According to PBEsol, hexagonal La2O3 (#164) (+0.5% uniaxial deformation along [11-20]) (remark: without LO-TO splitting) has a highest Γ-point phonon frequency of 439 cm⁻¹. Experiment gives unstrained La2O3 (P-3m1) a highest zone-centre phonon of 408 cm⁻¹ (single crystal, Raman spectroscopy).
According to PET-OMAD-S (machine-learned potential), AgAlSi (P4/nmm) (remark: without LO-TO splitting) has a highest Γ-point phonon frequency of 373 cm⁻¹.